r2SCAN meta-GGA run on ordered Ga0.4Sc0.4Al0.2N (R3m, No. 160), at 3 gigapascals finished: theoretical band gap Eg = 1.14 eV
HSE06 hybrid DFT run on tetrarooseveltite (BiAsO4) finished: theoretical band gap Eg = 4.40 eV
r2SCAN meta-GGA run on BaPdAgSnGe (Imm2, No. 44) finished: theoretical band gap Eg = 0.00 eV
GGA-PBEsol run on Ti2VSi3 (Amm2), at 12 GPa finished: theoretical band gap Eg = 0.00 eV
r²SCAN+SOC run on Ge3Te4 (R-3m), on the lattice of Sn3Te4 finished: theoretical band gap Eg = 0.00 eV
GW (G0W0@r²SCAN) run on ordered Mg0.4Zn0.6S0.8Te0.2 (R3m, No. 160), ε_biax = +1.5% in the (0001) plane finished: theoretical band gap Eg = 1.79 eV
r²SCAN+D3(BJ) run on Zn6Te5S (Cm, No. 8) finished: theoretical band gap Eg = 1.31 eV
HSE06+D3(BJ) run on tetragonal GeP finished: theoretical band gap Eg = 0.00 eV [experiment: GeP (C2/m): band gap 0.9 eV]
CAM-B3LYP run on ordered Cd0.8Zn0.2S (I-4m2, No. 119) finished: theoretical band gap Eg = 4.82 eV
HSE06 hybrid DFT run on Mg6SO3Se2 (P1, No. 1) finished: theoretical band gap Eg = 2.75 eV
HSE06 hybrid DFT run on YIn2S3 (P-3m1, No. 164), using the YSc2S3 cell parameters finished: theoretical band gap Eg = 0.00 eV
GGA-PBEsol run on Mg5CdZn4Sn2 (I4/mmm), +1.6% biaxial strain in the (001) plane finished: theoretical band gap Eg = 0.00 eV
HSE06 hybrid DFT run on LaGaAl (P6_3/mmc, No. 194) finished: theoretical band gap Eg = 0.00 eV
MVS run on hexagonal MoTe2, sheared by +1.5% between the [1-100] and [0001] axes finished: theoretical band gap Eg = 0.89 eV [experiment: unstrained MoTe2 (2H, P63/mmc): band gap 0.88 eV (300 K, infrared measurement at ambient conditions)]
TPSSh run on AlGaTe3 (Cc) finished: theoretical band gap Eg = 1.09 eV
DD-RSH-CAM run on Ga2AlN3 (I-4m2, No. 119), ε_biax = -1.5% in the (110) plane finished: theoretical band gap Eg = 4.39 eV [experiment: Ga2AlN3 (alloy, P63mc): band gap 4.09 eV (film, photoluminescence peak)]
HISS run on ordered In0.5Ga0.5Sb (Cm, No. 8) finished: theoretical band gap Eg = 0.65 eV [experiment: In0.5Ga0.5Sb (alloy, F-43m): band gap 0.34 eV]
DD-PBE0 run on PtS2Cl2 (C2/m, No. 12), uniaxially strained by +2.4% along [010] finished: theoretical band gap Eg = 1.03 eV
r²SCAN+rVV10 run on Ag2InGaSe2Te2 (C2) finished: theoretical band gap Eg = 0.65 eV
TPSS run on Ca2PdAu (Fm-3m, No. 225) finished: theoretical band gap Eg = 0.00 eV
r2SCAN meta-GGA run on B2 MnPd (Pm-3m, No. 221), +2.4% biaxial (001) strain at constant perpendicular cell length (remark: not the ground state) finished: theoretical band gap Eg = 0.00 eV [experiment: unstrained MnPd (P4/mmm): band gap 0 eV (metallic, no gap)]
r2SCAN meta-GGA run on BaMg4Sn2Si (P4/mmm, No. 123) finished: theoretical band gap Eg = 0.00 eV
vdW-DF-C09 run on chalcopyrite AgAlS2, uniaxially strained by -2% along [001] finished: theoretical band gap Eg = 2.09 eV [experiment: unstrained AgAlS2 (I-42d): band gap 3.13 eV (single crystal, room-temperature gap)]
HSE06 hybrid DFT run on TaNb2Ru (F-43m) finished: theoretical band gap Eg = 0.00 eV